Ba2NbTiO6 [P4/mmm] by MACE-MPA-0 (machine-learned potential) => volume 13.8 Å³/atom
ordered Ge0.4Si0.6 [R3m], (0001) biaxial strain, ε = +2.4% by GFN1-xTB (tight binding) => volume 23.6 Å³/atom
low quartz (SiO2) by DFT (PBEsol) => volume 12.9 Å³/atom [experiment: volume = 12.56 Å³/atom (diffraction)]
LiDy4ReCd2 [R-3m] by DFT (PBEsol) => volume 23.5 Å³/atom